In experiments on HfO2 (monoclinic, P21/c), the smallest direct gap is 5.61 eV (powder, 300 K, diffuse reflectance).
Q: What does GW (G0W0@PBE) give for cubic HfO2 (space group Fm-3m)?
A: The calculated smallest direct gap is 5.159 eV.

Q: What does HSE06@PBE give for Ga2Al4PAs5 (space group Cm)?
A: The calculated smallest direct gap is 1.822 eV.